Compound; Symmetry; System; Functional; Remark; Result; measured
SnCo2Fe; P4/mmm; -1.6% biaxial strain in the (001) plane; PBEsol+SOC; -; "mean density of states in a window of roughly ±0.2 eV centred on EF 0.969 states/eV per atom; largest on-site spin moment 2.723 μB; maximum absolute site-resolved orbital moment m_orb 0.074 μB"; -
AlNi4Y2Si3; P-4m2; -1.6% biaxial strain in the (001) plane; BEEF-vdW; doubtful; mean density of states in a window of roughly ±0.2 eV centred on EF 0.565 states/eV per atom; -
SnAu3; Fm-3m; -; HSEsol; -; "mean density of states in a window of roughly ±0.2 eV centred on EF 0.210 states/eV per atom; Fermi-surface average of vF 11.54 10⁵ m/s"; -
V3Se2Te4; P3m1; spins ferromagnetic; LDA; -; "mean density of states in a window of roughly ±0.2 eV centred on EF 0.713 states/eV per atom; spin polarisation in the vicinity of the Fermi level -17.14 %; largest on-site spin moment 0.738 μB"; -
Sn3S4Te2; P3m1; +2% biaxial strain in the (0001) plane, other dimensions held; rev-vdW-DF2; -; "mean density of states in a window of roughly ±0.2 eV centred on EF 0.310 states/eV per atom; energy relative to the unstrained structure 6.969 meV/atom; average in-plane stress (tensile positive) 2.119 GPa"; -
L12 GaFe3; -; -; optB88-vdW+SOC; -; "mean density of states in a window of roughly ±0.2 eV centred on EF 0.578 states/eV per atom; largest on-site spin moment 2.321 μB; maximum absolute site-resolved orbital moment m_orb 0.064 μB"; GaFe3 (Fm-3m): ordered moment 1.7 μB (for Fe)
Mg5TiZr4; P4/mmm; -; WC; -; mean density of states in a window of roughly ±0.2 eV centred on EF 0.709 states/eV per atom; -
Ag3Cu; Pm-3m; -; GGA-PBEsol; doubtful; mean density of states in a window of roughly ±0.2 eV centred on EF 0.337 states/eV per atom; -
Eu2PBr; R-3m; +2% uniaxial strain along [11-20], other dimensions held; GGA-PBEsol; doubtful: the average over energy may be far from the value at the Fermi level itself, and can even change the other way; mean density of states in a window of roughly ±0.2 eV centred on EF 2.693 states/eV per atom; -
Sn3CdS3Te; R3m; on the lattice of CdZn3S3Te; r²SCAN; -; mean density of states in a window of roughly ±0.2 eV centred on EF 0.488 states/eV per atom; -
Al2CuNi; P4/mmm; +1% biaxial strain in the (001) plane; r²SCAN; -; "mean density of states in a window of roughly ±0.2 eV centred on EF 0.230 states/eV per atom; Fermi-surface average of vF 9.359 10⁵ m/s; energy relative to the unstrained structure 1.304 meV/atom; average in-plane stress (tensile positive) 1.752 GPa"; -
Sn2In6Ba; P4/mmm; -; HSE; doubtful; mean density of states in a window of roughly ±0.2 eV centred on EF 0.578 states/eV per atom; -
CuRuP; F-43m; -; MS1; -; "mean density of states in a window of roughly ±0.2 eV centred on EF 0.475 states/eV per atom; Fermi-surface average of vF 6.304 10⁵ m/s"; -
GeMnSe4; C2/m; -; optPBE-vdW; -; "mean density of states in a window of roughly ±0.2 eV centred on EF 0.389 states/eV per atom; spin polarisation in the vicinity of the Fermi level -4.03 %; largest on-site spin moment 2.816 μB"; -
LaIr2AsSi; I4mm; -; GGA-PBEsol; -; "mean density of states in a window of roughly ±0.2 eV centred on EF 0.369 states/eV per atom; arithmetic mean of the Voigt and Reuss shear moduli 94.27 GPa; Hill Young's modulus EH 236.3 GPa; elastic stiffness c11 296.5 GPa; elastic stiffness c12 117.4 GPa; elastic stiffness c13 98.23 GPa"; -
SnPb2SiAs4; I-42m; -; HSE; -; mean density of states in a window of roughly ±0.2 eV centred on EF 0.240 states/eV per atom; -
Al4In2CdLa; P4/mmm; +3% uniaxial strain along [110]; HSE; -; mean density of states in a window of roughly ±0.2 eV centred on EF 0.287 states/eV per atom; -
GaB2; P6/mmm; -; LDA; -; "mean density of states in a window of roughly ±0.2 eV centred on EF 0.152 states/eV per atom; Fermi-surface average of vF 16.00 10⁵ m/s"; -
Co2MoCrTi4; P4/mmm; -; MS-B86bl; -; "mean density of states in a window of roughly ±0.2 eV centred on EF 0.792 states/eV per atom; spin polarisation in the vicinity of the Fermi level -26.20 %; largest on-site spin moment 2.069 μB"; -
NiSi2; C2/m; -; GGA-PBEsol; -; mean density of states in a window of roughly ±0.2 eV centred on EF 0.308 states/eV per atom; -
Sn2WS3Te2Se; Cm; -; LDA; -; mean density of states in a window of roughly ±0.2 eV centred on EF 0.528 states/eV per atom; -
CeCo3B2; P6/mmm; +3% biaxial strain in the (0001) plane; LDA; -; mean density of states in a window of roughly ±0.2 eV centred on EF 0.799 states/eV per atom; -
Fe2Ir; C2/m; -; r²SCAN; -; "mean density of states in a window of roughly ±0.2 eV centred on EF 0.693 states/eV per atom; spin polarisation in the vicinity of the Fermi level -25.51 %; largest on-site spin moment 2.997 μB"; -
Pt3CuAu2La2; Cm; +1.2% biaxial strain in the (001) plane; r²SCAN; doubtful; mean density of states in a window of roughly ±0.2 eV centred on EF 0.295 states/eV per atom; -